Within DFT-PBEsol, the (110) surface of zinc-blende SiGe [F-43m] (5.9 Å film, hydrogen-capped) is found to have an ionization energy of 4.67 eV.
The (1 1 0) surface plane of chalcopyrite MgSiN$_2$ (6.5 Å thick film) was studied in DFT-PBE, where its surface energy equals 2.00 J/m2.
Within DFT-PBE, the (0 0 1) surface plane of monoclinic AlScO$_3$ [C2/m] (6.4 Å thick film) is found to have an ionization energy of 6.26 eV.
The As$_{\mathrm{Ge}}$ defect (3-fold site) in trigonal SnSi$_2$CGe$_2$ [P3m1] (ε$_{biaxial}$ = -2%, strain plane (0001) in the ordered-cell basis, doping level 1/8) was studied in DFT-r2SCAN (remark: doubtful), where its net spin moment of the cell equals 0.333 μB and its largest spin moment on one atom equals 0.020 μB.
A nanosheet of monoclinic BiSb$_3$Te$_6$ [Pm] (N = 2 layers) was studied in DFT (LDA), where its mean electron mass equals 0.08 m_e.
Within DFT (LDA), the (11-20) surface of MgCdS2 [P3m1] (8.1 Å film) is found to have an ionization energy of 6.52 eV.
The As$_{\mathrm{S}}$ defect in tungstenite (WS$_2$) [P6$_3$/mmc] (1/16 substitution) was studied in rev-vdW-DF2, where its lattice constant a equals 3.189 Å, its lattice constant c equals 12.25 Å, its mean distance from the doped site to its 3 nearest neighbours equals 2.543 Å and its change in volume per atom equals 0.036 %.
Within MACE-MPA-0 (machine-learned potential), the Sb$_{\mathrm{Sn}}$ defect (site 2 of 2) in orthorhombic Sn$_2$GeSiO$_8$ [Cmm2] (1/4 substitution) is found to have a substitution energy of 1.22 eV.
Within DFT-PBE, trigonal Ti$_2$HfC$_3$ [P$\bar{3}$m1] is found to have a density of states within about 0.4 eV of the Fermi level of 0.163 states/eV per atom.
orthorhombic CoB [Pnma] was studied in SevenNet-0 (machine-learned potential), where its volume equals 7.7 Å³/atom. In the lab, it shows a volume of 7.86 Å³/atom (diffraction).
The (1 1 0) surface plane of diamond cubic Si (7.7 Å layer with hydrogen surface passivation) was studied in HSE06@PBE, where its computed band gap equals 1.88 eV. Experiment gives bulk Si (diamond cubic, Fd-3m) a band gap of 1.12 eV (300 K, absorptance spectroscopy with Tauc analysis).
Within LDA (VWN), a nanosheet of trigonal WSSe [P$\bar{3}$m1] (N = 3 layers) is found to have a hole mass (harmonic mean over directions) of 0.680 m_e.
The (1 0 0) surface plane of orthorhombic MoTa [Cmmm] (8.0 Å thick film) was studied in DFT-PBE, where its density of states within about 0.2 eV of the Fermi level equals 1.099 states/eV per atom.
GeO2 [C2/m] was studied in PET-MAD-S 1.6 (machine-learned potential), where its volume equals 10.8 Å³/atom. As measured, GeO2 (P42/mnm) has a volume of 9.21 Å³/atom (diffraction).
The (110) surface of Fe2CoPd [P4/mmm] (3.8 Å film) was studied in DFT (LDA), where its computed band gap equals 0.00 eV.
Within PET-MAD-S 1.6 (machine-learned potential), the (1 1 0) surface plane of chalcopyrite AlAgSe$_2$ (10.7 Å thick film) is found to have a surface energy of 0.43 J/m2.
The (1 1 0) surface plane of cubic HgY [Pm$\bar{3}$m] (15.6 Å thick film) was studied in optB88-vdW (remark: doubtful: it includes the strain energy of another functional's geometry), where its surface energy equals 1.05 J/m2.
Within DFT-PBE, the neutral V$_{\mathrm{O}}$ defect (3-fold site) in rhombohedral Nb$_2$CuKO$_6$ [R32] (40 atoms/cell) is found to have a mean outward shift of the defect site's first shell of neighbours of -0.232 Å and a largest shift of a host atom of 0.832 Å.
Within MACE-MPA-0 (machine-learned potential), SnSiO4 [P21] is found to have a volume of 15.7 Å³/atom.
Within PBE+D3(BJ), N substituting for S (next to 3 Ta) in TaWS2Se2 [P3m1] (1 in 8) is found to have a substitution energy of 1.15 eV.
A neutral Ge vacancy in Mg2SnGeO6 [R3] (40-atom cell) was studied in DFT-PBE, where its net spin moment of the cell equals 4 μB and its largest spin moment on one atom equals 0.528 μB.
Zr substituting for Hf (14-fold site) in Hf5Sb4 [P63/mcm] (1 in 20) was studied in DFT-PBE, where its substitution energy equals -0.40 eV.
Nb at the vanadium position (Nb(V)) in WVS₂Te₂ [P-6m2, no. 187] (1 in 4) was studied in PBE+D3(BJ), where its substitution energy equals -0.03 eV.
Within PBE+D3(BJ), orthorhombic AlCrO$_2$Cl$_2$ [Pmm2] is found to have an energy of formation of -2.01 eV/atom.